{"formula": "ilmenite zinc metastannate", "xc": "DFT (r2SCAN)", "theoretical energy band gap [eV]": 1.86, "measured": "optical gap 3.7 eV (at an unstated temperature, by optical absorption)"}
{"formula": "SiSn", "sg": "P3m1", "xc": "hybrid DFT (HSE06)", "theoretical Eg (direct) [eV]": 0.801}
{"formula": "beta′-ZnAg", "xc": "WC", "density of electronic states g(E) within roughly 0.2 eV on either side of the Fermi level [states/eV per atom]": 0.236, "Fermi velocity averaged over the Fermi surface [10⁵ m/s]": 14.35, "G_Hill [GPa]": 32.62, "Hill-averaged Young's modulus [GPa]": 90.10, "elastic stiffness c11 [GPa]": 133.9, "elastic stiffness c12 [GPa]": 122.7, "measured": "C11 101.9 GPa (ultrasonic pulse-echo data of Matsuo 1980)"}
{"formula": "RuPdZn2", "sg": "Pmm2", "xc": "DFT-LDA", "ΔHf [eV/atom]": -0.11}
{"formula": "ilmenite-type lithium metaarsenate", "case": "(0001) in-plane biaxial strain of -0.8%", "xc": "DFT (PBEsol)", "remark": "without LO-TO splitting", "maximum zone-center phonon frequency (no LO-TO splitting) [cm^-1]": 721}
{"formula": "In2GaAl3N6", "sg": "Cm", "case": "ε_biax = +1.5% in the (001) plane, all other strains zero", "xc": "HSE06@PBE", "theoretical energy band gap [eV]": 2.41}
{"formula": "Ba2SrIrO6", "sg": "Fm-3m", "case": "-3% uniaxial strain along [001]", "xc": "DFT (r2SCAN)", "remark": "not the ground state", "largest atomic spin magnetic moment [μ_B]": 1.648}
{"formula": "CaSrHf2O6", "sg": "Amm2", "xc": "revPBE", "effective mass of electrons [m_e]": 0.74}
{"formula": "copper peroxide (CuO2)", "sg": "Fd-3m", "xc": "r²SCAN+D3(BJ)", "theoretical energy band gap [eV]": 0.00}
{"formula": "Zr3Ti3MoN7", "sg": "Cm", "xc": "MACE-MPA-0 (machine-learned potential)", "G_Hill [GPa]": 107.6, "Hill-averaged Young's modulus [GPa]": 282.3, "polycrystalline Poisson's ratio ν (Hill average)": 0.312, "polycrystalline longitudinal sound velocity [km s⁻¹]": 7.691, "polycrystalline transverse sound velocity [km s⁻¹]": 4.023, "Debye temperature derived from elastic moduli [K]": 604.2}
{"formula": "orthorhombic silicon diselenide", "case": "ε_biax = +3% in the (100) plane, all other strains zero", "xc": "PET-OMat-S+D3(BJ) (machine-learned potential)", "remark": "without LO-TO splitting", "maximum zone-center phonon frequency (no LO-TO splitting) [cm^-1]": 478, "measured": "unstrained SiSe2 (bulk chain structure of edge-sharing tetrahedra, Ibam): highest zone-centre phonon 515 cm⁻¹ (Raman)"}
{"formula": "GeFCl", "sg": "P4/nmm", "xc": "DFT-LDA", "theoretical energy band gap [eV]": 2.17}
{"formula": "rocksalt scandium monosulfide", "xc": "DFT (PBEsol)", "remark": "without LO-TO splitting", "maximum zone-center phonon frequency (no LO-TO splitting) [cm^-1]": 326}
{"formula": "Tl2BiSbTe4", "sg": "C2/m", "xc": "PET-OMat-S (machine-learned potential)", "min. optical phonon freq. at Γ (imag. as negative) [cm^-1]": 29.36}
{"formula": "Ba2BiTaO6", "sg": "R-3", "case": "(0001) in-plane biaxial strain of +1%", "xc": "revTPSS", "E_strained − E_unstrained [meV/atom]": 2.097, "average in-plane stress (σxx + σyy)/2 (tensile > 0) [GPa]": 2.265}
{"formula": "W2MoS5Se", "case": "sheet", "xc": "DFT (PBE)", "remark": "doubtful", "ionisation energy [eV]": 5.52}